Simulation summary

Q: What does GW (G0W0 from PBEsol) give for monoclinic SnSi2O6 in No. 5?
A: The calculated min. direct gap is 6.347 eV.

Task: estimate the MACE-MPA-0 (machine-learned potential) result for GaAlN2 in P3m1.
Answer: atomic volume 11.2 Å³ per atom

Q: What does HSE06@PBE give for cubic SnOS in No. 198?
A: The calculated E_g is 0.89 eV.

Task: estimate the r²SCAN result for KLaH2 in P-3m1.
Answer: calculated E_g 0.00 eV

Task: estimate the r²SCAN result for orthorhombic ScTaO4 in No. 65.
Answer: atomic volume 11.9 Å³ per atom

Task: estimate the DFT-LDA result for monoclinic V5P4Br4 in No. 8 ((001) biaxial strain, ε = +2%).
Answer: atomic volume 17.6 Å³ per atom

Task: estimate the PBE+D3(BJ) result for monoclinic WSTe in No. 6.
Answer: atomic volume 21.3 Å³ per atom

Task: estimate the GGA-PBEsol result for trigonal Ga3Ni2 in No. 164.
Answer: density of electronic states g(E) within roughly 0.2 eV on either side of the Fermi level 0.288 states/eV per atom

Q: What does GGA-PBE give for rhombohedral Zr2Ti3N5 in No. 166 ((0001) biaxial strain, ε = +1%)?
A: The density of electronic states g(E) within roughly 0.2 eV on either side of the Fermi level is 0.410 states/eV per atom, the strain-induced change in total energy is 2.799 meV atom⁻¹ and the mean in-plane normal stress in the tension-positive convention is 4.380 GPa.

Task: estimate the MACE-MPA-0 (machine-learned potential) result for cubic KOsCa2O6 in No. 225 (remark: without LO-TO splitting).
Answer: ω_max(Γ) 841 1/cm

Q: What does GGA-PBEsol give for tetragonal SrInMnO4 in No. 107 (remark: not the ground state)?
A: The atomic volume is 12.2 Å³ per atom.

Task: estimate the GGA-PBEsol result for cubic ZrIn3N4 in No. 221.
Answer: volumetric mass density 8.030 g/cm³, average distance from each atom to its closest neighbor 2.334 Å, cell parameter a 4.667 Å and average distance from the In site to its 6 nearest neighbors 2.334 Å

Q: What does r²SCAN give for orthorhombic CsRbSr2Cl6 in No. 38 (+1% biaxial (001) strain at constant perpendicular cell length)?
A: The strain-induced change in total energy is 0.678 meV atom⁻¹ and the mean in-plane normal stress in the tension-positive convention is 0.504 GPa.

Task: estimate the SevenNet-l3i5 (machine-learned potential) result for rhombohedral CuSbTe2 in No. 160 (remark: without LO-TO splitting).
Answer: ω_max(Γ) 184 1/cm

Q: What does GGA-PBE give for τ-Mo2Co21B6?
A: The largest local spin magnetic moment μ_spin is 1.620 Bohr magnetons.

Task: estimate the PET-OMat-S (machine-learned potential) result for trigonal In3GaAl2N6 in No. 156 (P3m1 ordering, 0% unlike pairs).
Answer: total energy with respect to the P3m1 configuration with 25% unlike-atom pairs -2.604 meV atom⁻¹

Q: What does MACE-MPA-0 (machine-learned potential) give for tetragonal In2YAlN4 in No. 82?
A: The bulk modulus B_0 is 125 GPa.

Q: What does LAK give for Zr3TiN4 in P4/mmm?
A: The density of electronic states g(E) within roughly 0.4 eV on either side of the Fermi level is 0.374 states/eV per atom.

Q: What does SCAN give for AlN in F-43m?
A: The atomic volume is 10.4 Å³ per atom.
In experiments on AlN (P63mc), the volume is 10.43 Å³/atom (diffraction).

Q: What does Tersoff (force field) give for zinc-blende GaAs ((001) biaxial strain, ε = +3%)?
A: The atomic volume is 23.4 Å³ per atom.
In the lab, unstrained GaAs (F-43m) shows a volume of 22.59 Å³/atom (diffraction).

Q: What does r²SCAN give for cubic La3Tl in No. 221 ((001) biaxial strain, ε = -2.4%)?
A: The atomic volume is 31.8 Å³ per atom.
When unstrained La3Tl (Pm-3m) is measured, the volume is 32.39 Å³/atom (diffraction).

Task: estimate the GLLB-SC result for cubic B4SbP3 in No. 215 ((110) biaxial strain, ε = +3%).
Answer: calculated E_g 1.04 eV

Q: What does GGA-PBEsol give for tetragonal Sr2PbNbO6 in No. 123?
A: The atomic volume is 14.6 Å³ per atom.

Task: estimate the PET-OMat-S (machine-learned potential) result for tetragonal CoAgAl2 in No. 123 ((001) biaxial strain, ε = -3.6%) (remark: without LO-TO splitting).
Answer: ω_max(Γ) 305 1/cm

Task: estimate the GGA-PBEsol result for tetragonal ZrSiO4 in No. 115 (in the unit cell of ZrTiO4).
Answer: average distance from each atom to its closest neighbor 1.943 Å and average distance from the Si site to its 4 nearest neighbors 1.901 Å

Task: estimate the PET-OMat-S (machine-learned potential) result for ferroelectric orthorhombic ZrO2.
Answer: Debye temperature (elastic) 594.6 K

Task: estimate the HSE result for trigonal Sn2ZrS5Se in No. 156.
Answer: calculated min. direct gap 1.885 eV

Task: estimate the GGA-PBE result for orthorhombic PbZn2Se3 in No. 71 (in the unit cell of HgZn2Se3).
Answer: density of electronic states g(E) within roughly 0.2 eV on either side of the Fermi level 0.166 states/eV per atom

Task: estimate the GGA-PBE result for cubic Ti in No. 225.
Answer: second-order elastic constant C44 58.40 GPa, isotropic Poisson ratio (VRH) 0.348, v_L (polycrystal) 5.879 km/s, transverse sound velocity v_t of the polycrystalline aggregate 2.837 km/s and Debye temperature (elastic) 366.8 K
Experiment gives Ti (P63/mmc) a Poisson's ratio of 0.32 (commercially pure), a longitudinal speed of sound of 6.1 km/s (isotropic) and a transverse speed of sound of 3.11 km/s (polycrystal, 293 K). Experiment gives Ti (hcp, P63/mmc) a Debye temperature of 420 K (determined near 4 K).

Q: What does Stillinger-Weber (force field) give for Zn2SeTe in R3m (+1% biaxial strain in the (0001) plane)?
A: The lowest optical-branch frequency at the BZ center (negative for an imaginary mode) is 76.05 1/cm.

Q: What does revTPSS give for rhombohedral InSc3O6 in No. 146?
A: The calculated min. direct gap is 4.104 eV.

Q: What does GGA-PBEsol give for Hf2ZrCN2 in I4mm?
A: The atomic volume is 11.8 Å³ per atom.